Calculated properties

We ran r²SCAN on Fe12PdPt3 in Im-3m and found that its volume is 13.1 Å³/atom.

We ran PET-MAD-S 1.6 (machine-learned potential) on Pb2Sn4S4TeSe in Cm and found that its volume is 29.4 Å³/atom.

When MgIrAgIn in No. 216 is calculated with PET-OMAD-S (machine-learned potential), the volume is 16.7 Å³/atom.

We ran PBEsol on Ta₅VN₁₀ in No. 38 and found that its volume is 12.3 Å³/atom.

When PdPtF8 in Imm2 is calculated with PBEsol, the volume is 12.8 Å³/atom.

We ran PBEsol+U on zinc tin trioxide (ZnSnO₃) in No. 167 and found that its volume is 11.2 Å³/atom.

When ZrMoCr₂C₂ in No. 99 is calculated with PBEsol, the volume is 11.6 Å³/atom.

We ran r²SCAN on RhGa in No. 198 and found that its volume is 14.0 Å³/atom. When RhGa (Pm-3m) is measured, the volume is 13.55 Å³/atom (diffraction).

When Cd₂MgO₃ in No. 36 is calculated with MACE-MPA-0 (machine-learned potential), the volume is 15.2 Å³/atom.

When K₂AgBr₅ in No. 107 is calculated with HSE06, the volume is 34.0 Å³/atom.

When Ti₃FeCo₂ in No. 123 is calculated with r²SCAN (remark: doubtful), the volume is 13.3 Å³/atom.

We ran EAM (force field) on Pt12Co2Ni in I4/m and found that its volume is 14.1 Å³/atom.